Calculated properties

In the lab, Bi2 Pb1 S4 (galenobismutite, Pnma) shows a density of 7.04 g/cm³. Within r2SCAN+rVV10, Bi2 Pb1 S4 [R-3m] is found to have a ρ_calc of 6.836 g/cm3, a mean nearest-neighbour (NN) spacing of 2.822 angstrom, a lattice constant a of 4.062 angstrom, a lattice parameter c of 38.43 angstrom and a Pb-site bond length averaged over the 6 nearest neighbours of 2.945 angstrom. In experiments on unstrained Pt3Ag (Pm-3m), the volume is 14.83 Å³/atom (diffraction). L12 Pt3Ag [Pm-3m] (-0.8% uniaxial strain along [001]) was studied in LAK, where its average volume per atom equals 16.6 Å^3/atom. Within GGA-PBEsol, Au1 Cu1 Ge2 Y2 [P3m1] is found to have an average volume per atom of 19.3 Å^3/atom. Within GFN1-xTB (tight binding), Ge1 Si13 [R3m] is found to have a harmonic average of the effective mass of holes over crystal directions of 0.293 m_0. Al1 O3 Sr1 [Pm-3m] (applied [110]–[001] shear of +1.5%) was studied in HSE, where its lowest zone-centre optic mode frequency (negative when imaginary) equals 196.2 cm^-1. Within GGA-PBEsol, Sr3Sc4O9 [R3] is found to have a lowest zone-centre optic mode frequency (negative when imaginary) of 52.93 cm^-1, an average high-frequency dielectric constant of 4.392, a direction-averaged n(0) of 2.096 and a refractive index difference n_e − n_o of 0.051. B2 S6 Si1 Sr1 [P1] was studied in r²SCAN, where its ΔE_f equals -1.01 eV/atom. Within HISS, Cr1 Cu1 Si2 Te6 [R3] is found to have a largest local spin magnetic moment μ_spin of 3.463 Bohr magnetons. Within PBEsol+D3(BJ), Mg1 O6 Se1 Sn1 [P312] is found to have an average volume per atom of 11.2 Å^3/atom. As2 In6 S3 Se1 [C2] was studied in PET-MAD-S 1.6 (machine-learned potential), where its elastic Debye temperature θ_D equals 256.9 K. Within PBE0, Cs1 H1 Se1 [Pm] is found to have a computed band gap of 4.15 eV. Within HSE, Cd2 Hg4 S3 Se3 [P1] is found to have a computed band gap of 0.72 eV. Ba2 O2 Te1 [C2/m] was studied in r²SCAN (remark: doubtful), where its average distance from the O site to its first coordination shell equals 1.481 angstrom. Sc4As3Se [Cmmm] was studied in r2SCAN+rVV10, where its density of electronic states g(E) within roughly 0.2 eV on either side of the Fermi level equals 0.237 states/eV per atom. In experiments on TiB2 (P6/mmm), the volume is 8.59 Å³/atom (diffraction). Within r2SCAN+SOC, AlB2-type TiB2 [P6/mmm] is found to have an average volume per atom of 8.5 Å^3/atom. Ca1 O6 Sr1 Zr2 [Pmc2₁] was studied in GGA-PBEsol, where its static ε_r equals 37.9.